IrO2 (iridium oxide) [P42/mnm]
functional: DFT-PBE
DOS near EF (about ±0.2 eV): 0.511 states/eV per atom

InGaZnO4 [R3m]
functional: DFT-PBE
calculated max. energy gap near EF: 1.081 eV
calculated electronic gap between occupied and empty levels: 1.081 eV
observed: InGaZnO4 (R-3m): band gap = 3.27 eV (powder, optical gap)

Cd8Se4TeS3 [R3m]
functional: Stillinger-Weber (force field)
atomic volume: 27 Å³/atom

ordered W0.5Mo0.5Se1.5Te0.5 [P3m1], V_Se[0] (site 5 of 6), calculated in a cell of 36 atoms
functional: rev-vdW-DF2
mean outward relaxation of the nearest neighbours around the defect: -0.072 Å
maximum host-atom displacement: 0.080 Å

rock-salt SnSe [Fm-3m], neutral Sn interstitial, 32-atom cell, Se-rich
functional: vdW-DF-cx
remark: doubtful: it includes the strain energy of another functional's geometry
defect formation enthalpy ΔHf: 4.4 eV

Si2GeSn [P3m1], Bi substituting for Sn, 25% Bi
functional: DFT-PBEsol
DOS near EF (about ±0.4 eV): 0.218 states/eV per atom

CaSb2 [P21/m], (010) surface, 8.6 Å film
functional: DFT-PBE
average nearest-neighbour interatomic distance: 3.008 Å
extent of the slab's atomic coordinates along the surface normal: 6.628 Å
minimum nearest-neighbour distance: 2.851 Å

TaSnS2 [P63/mmc], neutral O interstitial, 32-atom cell
functional: DFT (r2SCAN)
maximum host-atom displacement: 0.371 Å

HfWTi2O8 [Cmm2]
functional: DFT (r2SCAN)
DOS near EF (about ±0.4 eV): 0.268 states/eV per atom
DOS spin polarization near EF: 76.38 %
highest spin magnetic moment among all atomic sites: 0.491 μB

BaSnO2(010) slab [P21/c], d_slab = 16.4 Å
functional: DFT-PBE
specific surface energy: 0.3 J m⁻²

MgSnGe2O4 [Amm2]
functional: rVV10
remark: doubtful: the cell and its end members may not have kept one structure
energy of mixing ΔE_mix (reference states: MgSn3O4 and MgGe3O4, both in space group Amm2): 19.35 meV/atom

CaPdF6 [R-3], La_Ca, 1 out of 4
functional: DFT-PBEsol
cell parameter along the c axis: 14.79 Å
mean dopant–neighbour distance over the 6 closest atoms: 2.318 Å

LaSn2(100) slab [Cmmm], d_slab = 4.5 Å
functional: DFT-PBEsol
vacuum work function: 3.3 eV

TiTaNbC3 [I4mm], neutral C vacancy (next to 1 Nb, 1 Ta and 4 Ti), 30-atom cell, from the pure elements
functional: DFT (r2SCAN)
defect formation enthalpy ΔHf: 0.9 eV

MgSn2Br6 [P-31m]
functional: DFT (r2SCAN)
static εr: 23

NaC [I41/acd], (110) surface, 9.6 Å film
functional: PET-OMat-S (machine-learned potential)
specific surface energy: 0.4 J m⁻²

ordered Ga0.2Al0.8As(100) slab [I-4], d_slab = 13.5 Å
functional: hybrid DFT (HSE06)
ionization potential (IP): 5.3 eV

LaCI [C2/m], atomically thin sheet, 1L
functional: PBE+D3
remark: doubtful: it includes the strain energy of another functional's geometry
formation energy: -1.0 eV atom⁻¹

chalcopyrite copper indium sulfide(110) slab [I-42d], d_slab = 9.9 Å
functional: DFT-PBE
E_vac − E_CBM: 4.5 eV
observed: CuInS2 (chalcopyrite, I-42d): electron affinity = 4.04 eV

Li6VCl8 [Fm-3m], Vac_Cl[0] (6-fold site), 30-atom supercell, referenced to the pure elements
functional: DFT-PBE
remark: doubtful: it includes the strain energy of another functional's geometry
defect formation enthalpy ΔHf: 4.9 eV

lonsdaleite (C) [P63/mmc], (10-11) surface, 16.4 Å film, hydrogen-capped
functional: HSE06@PBE
ionization potential (IP): 3.5 eV

AgFeAs(001) slab [P4/nmm], d_slab = 18.3 Å
functional: revPBE
remark: doubtful
DOS near EF (about ±0.2 eV): 0.487 states/eV per atom

ZnS (zinc sulfide) [R3m], Ag_Zn (site 3 of 4), 1 out of 16
functional: PET-OMat-S (machine-learned potential)
ΔE_sub: 2.0 eV

Sn2CGe [P3m1], Bi_Ge, 1 out of 9
functional: PW91
DOS near EF (about ±0.4 eV): 0.275 states/eV per atom

HfPtSe4 [P-3m1], P_Se (next to 3 Pt), 1 out of 16
functional: DFT-PBE
remark: doubtful: it includes the strain energy of another functional's geometry
ΔE_sub: 0.8 eV

TiW2(001) slab [Fmmm], d_slab = 13.3 Å
functional: DFT-PBE
vacuum work function: 5.2 eV

2H-tungsten ditelluride, atomically thin sheet, N = 2 layers
functional: PBE0@PBE
ionization potential (IP): 5.2 eV

Sb2Se3 (antimony selenide) [Pnma], atomically thin sheet, 1L
functional: PBE+D3
energy of cleavage: 0.4 J m⁻²

B2 MnPd [Pm-3m], (110) surface, 8.7 Å film
functional: DFT-PBEsol
remark: not the ground state
specific surface energy: 1.6 J m⁻²

CoBi2Se4 [R-3m], atomically thin sheet, 1L
functional: rev-vdW-DF2
average nearest-neighbour interatomic distance: 2.701 Å
thickness t measured between outermost atomic centres: 9.886 Å
lattice parameter a: 3.935 Å

Mo2C (dimolybdenum carbide) [Pbcn], (001) slab, d_slab = 7.8 Å
functional: DFT-PBE
average nearest-neighbour interatomic distance: 2.071 Å
extent of the slab's atomic coordinates along the surface normal: 6.378 Å
minimum nearest-neighbour distance: 2.040 Å

Pb3ZrTi2O9 [Pmm2], neutral Zr-on-Pb antisite (site 2 of 2), 30-atom cell
functional: PBEsol0
calculated max. energy gap near EF: 3.582 eV
calculated electronic gap between occupied and empty levels: 0.000 eV